Calculated properties

TaNbP2 (Pmm2), +1% uniaxial strain along [010]
functional: MACE-MPA-0 (machine-learned potential)
V/N: 16 Å³/atom

C1 Ge2 Si2 Sn1 (P3m1)
functional: DFT (PBEsol)
unit-cell edge length a: 3.791 Å
lattice parameter c: 9.332 Å
theoretical density: 4.750 g/cm³
average distance from each atom to its closest neighbor: 2.189 Å

As1 Ce2 O2 (I4/mmm)
functional: revPBE
average DOS within approximately ±0.2 eV of the Fermi level: 1.598 states/eV per atom
spin polarization near EF: 96.71 %
largest local spin magnetic moment μ_spin: 0.502 μ_B

Hf1 N3 Nb2 (Immm), at 3 GPa
functional: DFT (r2SCAN)
V/N: 11 Å³/atom

ordered KBr0.5I0.5 (P4/mmm)
functional: DFT (PBE)
elastic modulus C33: 34.46 GPa
elastic modulus C44: 1.58 GPa

Al3 N1 O3 (R-3m), [0001] axis strained uniaxially by +2%
functional: DFT (PBEsol)
remark: without LO-TO splitting
highest-frequency Γ mode without LO–TO splitting: 829 cm-1

YSc2Ga2N5 (R3m), on the lattice of YSc2In2N5
functional: DFT (r2SCAN)
me*: 0.49 mₑ

As1 Ga3 P2 (P3m1), +4.5% shear deformation between [11-20] and [0001]
functional: DFT (LDA)
me*: 0.17 mₑ

gallium monosulfide, two-dimensional (2D) nanosheet, strained +1.2% along both in-plane axes
functional: DFT (PBE)
electron affinity: 4.2 eV

YI (P-3m1)
functional: rVV10
average DOS within approximately ±0.2 eV of the Fermi level: 1.453 states/eV per atom
mean magnitude of the group velocity on the Fermi surface: 2.013 10⁵ m/s
G_Hill: 10.67 GPa
Young's modulus E in the Hill approximation: 28.29 GPa
elastic modulus C11: 51.48 GPa
elastic modulus C12: 26.88 GPa

ordered Sn0.25Ge0.75 (P-6m2), (0001) plane strained biaxially by -1%
functional: DFT (r2SCAN)
V/N: 25 Å³/atom

Fe3 Pt1 (P4/mmm), lattice parameters set to Fe3Co values
functional: DFT (LDA)
average DOS within approximately ±0.2 eV of the Fermi level: 1.391 states/eV per atom
mean magnitude of the group velocity on the Fermi surface: 2.847 10⁵ m/s
spin polarization near EF: -27.89 %
largest local spin magnetic moment μ_spin: 2.304 μ_B
measured: unstrained Fe3 Pt1 (Cu3Au type, Pm-3m): ordered moment = 2.7 μB (for Fe, 4.2 K, atomically ordered)

As2 Ga2 Mg1 (Cmmm)
functional: PET-OMat-S (machine-learned potential)
remark: doubtful: it relaxed to a cell whose proportions differ from the given one's by over 8%
enthalpy of formation: 0.1 eV atom⁻¹

InGa3O6 (Cm)
functional: GFN1-xTB (tight binding)
V/N: 12 Å³/atom

schafarzikite-type MnSb2O4
functional: PBE+U
largest local spin magnetic moment μ_spin: 4.610 μ_B
measured: ordered moment = 4.32 μB (for Mn, at 5 K, by neutron diffraction, on a powder)

SnGeSi2O8 (Imm2), +1.2% biaxial strain in the (100) plane
functional: DFT (PBEsol)
calculated band gap: 2.3 eV

15R-ZnS (R3m)
functional: DFT (LDA)
me*: 0.15 mₑ
measured: ZnS (phase not stated): electron mass = 0.28 m_e (at Γ)

ordered Mg0.5Zn0.5O (P3m1)
functional: LDA+U
calculated direct band gap: 2.045 eV
measured: Mg0.5Zn0.5O (alloy, P63mc): band gap = 4.5 eV (film)

Ga4NAs2Sb (Pmm2)
functional: PET-OMAD-S (machine-learned potential)
lowest q = 0 optical phonon frequency ν_opt (minus sign if imaginary): 49.37 cm-1

Ge5 Si1 (P-62m)
functional: GFN1-xTB (tight binding)
V/N: 24 Å³/atom

Cd2 Se1 Sn1 Te2 (P3m1)
functional: rev-vdW-DF2
theoretical density: 6.783 g/cm³
average distance from each atom to its closest neighbor: 2.984 Å
unit-cell edge length a: 4.291 Å
lattice parameter c: 10.41 Å
average distance from the Cd site to its first coordination shell: 2.986 Å

ordered Ga0.5Al0.5N (P2/m)
functional: PET-OMat-S (machine-learned potential)
enthalpy of formation: -0.2 eV atom⁻¹

Ba3 Hf1 O7 Ti1 (I4mm)
functional: PBE0
calculated band gap: 4.0 eV

magnesium ditantalate (P4_2/mnm), [001] axis strained uniaxially by +2.4%
functional: DFT (PBEsol)
hole conductivity effective mass (directional harmonic mean): 1.861 mₑ
energy relative to the unstrained structure: 6.192 meV atom⁻¹
uniaxial tensile stress (negative in compression): 7.342 GPa